DFT results

[PET-OMAD-S (machine-learned potential)] YScIr in Pnma (remark: doubtful: it relaxed to a cell whose proportions differ from the given one's by over 8%): lowest optical phonon at the zone centre (negative if imaginary) = 42.59 cm⁻¹
[GAM] MgCu5 in F-43m, Pb substituting for Mg, 1 in 4: substitution energy = 0.41 eV
[vdW-DF-C09] 2H-vanadium disulfide: density of states within about 0.4 eV of the Fermi level = 0.638 states/eV per atom, spin polarisation near the Fermi level = -7.96 %, largest spin moment on one atom = 0.526 μB
[r2SCAN+rVV10] LaAgSeTe in P21/c, Co substituting for Ag, 25% Co: net spin moment of the cell = 2 μB, largest spin moment on one atom = 1.879 μB
[r2SCAN+D3(BJ)-ATM] Cd2ZnWO6 in P21/c, Hg substituting for Zn, 1 in 4: substitution energy = 3.41 eV
[vdW-DF2] β-vanadium pentoxide in P2₁/m, no. 11, substitutional Ir impurity at the vanadium site (4-fold site), 1 out of 8 (remark: doubtful): calculated widest gap near the Fermi level = 0.373 eV; vs experiment: undoped V2O5 (layered bulk V2O5, Pmmn): optical gap 2.35 eV (optical measurement from earlier literature)
[PBEsol] lead germanate in P3, no. 143, substitutional Sb impurity at the Pb site (site 7 of 9), 1 out of 15 (remark: doubtful): net spin moment of the cell = 0.500 μB, largest spin moment on one atom = 0.006 μB
[HISS] Al₃Cu₆EuBa₂ in C2/m, no. 12: spin polarisation near the Fermi level = -5.97 %, largest spin moment on one atom = 7.004 μB, energy of mixing from BaCu2Al and EuCu2Al in the R-3m structure = 4.628 meV/atom
[LC-ωPBE] 3R-CuYO₂, substitutional Sn impurity at the Y site, 1 out of 7: calculated gap between filled and empty levels = 5.827 eV, net spin moment of the cell = 1 μB, largest spin moment on one atom = 0.406 μB
[r2SCAN] AlAgSTe in I2₁2₁2₁, no. 24, substitutional Se impurity at the Te site, 1 out of 8: substitution energy = -0.68 eV
[r2SCAN] Mo₃Ta₂ in R3̄m, no. 166, (0001)-oriented surface, 18.5 Å slab: work function = 3.80 eV
[r2SCAN] NiZrSi in Imm2, no. 44, (100)-oriented surface, 9.8 Å slab: density of states within about 0.2 eV of the Fermi level = 0.690 states/eV per atom